[HSE06@PBE] GeSiO4 [Pmn21]: theoretical band gap Eg = 4.9 eV
[DFT (r2SCAN)] K2SiBrI5 [I4mm]: theoretical band gap Eg = 0.5 eV
[HSEsol] yttrium scandium tantalum oxide (YScTa2O8) [P2], +1.6% biaxial strain in the (001) plane, other dimensions held: theoretical band gap Eg = 5.7 eV
[DFT (r2SCAN)] barium calcium titanium oxide (BaCaTi2O6) [Pmm2], +1.5% uniaxial strain along [010]: theoretical band gap Eg = 2.3 eV
[HSE06@PBE] AlB2N3 [Cm]: theoretical band gap Eg = 4.1 eV
[DFT-PBEsol] Sr2Hg4CdSn intermetallic [R-3m]: theoretical band gap Eg = 0.0 eV
[hybrid DFT (HSE06)] HgGe2Br6 [P-3m1]: theoretical band gap Eg = 2.5 eV
[hybrid DFT (HSE06)] strontium tin titanium oxide (Sr2SnTiO6) [P4/mmm], on the lattice of Sr2SnZrO6: theoretical band gap Eg = 2.9 eV
[GW (G₀W₀@PBE)] ordered CdSe0.5Te0.5 [P3m1], +1.6% biaxial strain in the (0001) plane: theoretical band gap Eg = 0.9 eV
[GLLB-SC] Hf2Zr2Se3S5, freestanding sheet: theoretical band gap Eg = 1.7 eV
[DFT-PBEsol] potassium iron chloride (KFeCl4) [P2_1/c], spins ferromagnetic: theoretical band gap Eg = 1.2 eV
[DFT-PBE] Sr3CaHF7 [Amm2]: theoretical band gap Eg = 5.0 eV
[DFT (r2SCAN)] tin oxide (SnO2) [P3_221]: theoretical band gap Eg = 2.4 eV [experiment: SnO2 (tetragonal, P42/mnm): band gap 3.54 eV (300 K)]
[DFT (r2SCAN)] ordered Sc0.5Ga0.5N [P3m1]: theoretical band gap Eg = 1.4 eV
[hybrid DFT (HSE06)] SnSi3O8 [Immm], -3% biaxial strain in the (010) plane: theoretical band gap Eg = 6.3 eV
[DFT-PBEsol] Ti2NbCN2 [P-3m1], -3% biaxial strain in the (0001) plane: theoretical band gap Eg = 0.0 eV
[DFT (LDA)] MnZn3 intermetallic [P4/mmm], -0.8% biaxial strain in the (001) plane: theoretical band gap Eg = 0.0 eV
[DFT (r2SCAN)] CdZn2OTe2 [Cm]: theoretical band gap Eg = 0.0 eV
[GW (G₀W₀@PBE)] ordered Si0.5Ge0.5 [Imm2]: theoretical band gap Eg = 1.0 eV [experiment: Si0.5Ge0.5 (alloy, amorphous): optical gap 1.43 eV (film, hydrogenated a-Si,Ge:H, about 50 at.% Ge, magnetron sputtered, Tauc plot)]
[DFT (r2SCAN)] Ba2SrZr3O9 [P4/mmm], on the lattice of Ba2SrTi3O9: theoretical band gap Eg = 4.0 eV
[DFT-PBEsol] ordered MoS1.75Se0.25 [Cm], +1.5% uniaxial strain along [010], other dimensions held: theoretical band gap Eg = 0.7 eV
[PBE0] hexagonal InN: theoretical band gap Eg = 1.4 eV [experiment: band gap 0.71 eV (10 K)]
[AM05] zinc-blende CdSe: theoretical band gap Eg = 0.7 eV [experiment: band gap 1.7 eV (sphalerite, 300 K, direct)]
[r2SCAN+rVV10] LaCrO3 [Pnma], no spin: theoretical band gap Eg = 0.0 eV [experiment: LaCrO3 (orthorhombic, Pnma): optical gap 3.4 eV (optical measurement)]
[DFT (LDA)] MoIr2B4 [Immm]: theoretical band gap Eg = 0.0 eV
[HSE06@PBE] Ga6TeSe2S3, sheet, +1.6% uniaxial strain along a shortest lattice vector: theoretical band gap Eg = 2.5 eV
[hybrid DFT (HSE06)] barium titanium oxide (BaTiO3) [Amm2]: theoretical band gap Eg = 3.6 eV [experiment: BaTiO3 (perovskite, P4mm): band gap 3.3 eV (approximate)]
[WC] niobium chromium nitride (NbCrN2) [Pmm2], -1.2% uniaxial strain along [001]: theoretical band gap Eg = 0.0 eV
[DFT (LDA)] niobium tungsten selenide (NbWSe4) [P-6m2], +1.2% biaxial strain in the (0001) plane: theoretical band gap Eg = 0.0 eV
[HSE03] lutetium indium gallium oxide (LuInGa2O6) [R3], on the lattice of ScInGa2O6: theoretical band gap Eg = 3.9 eV
[RPBE] WNbAl10 [P312]: theoretical band gap Eg = 0.0 eV
[r2SCAN+D3(BJ)-ATM] Mg5CuO6 [Cm]: theoretical band gap Eg = 0.5 eV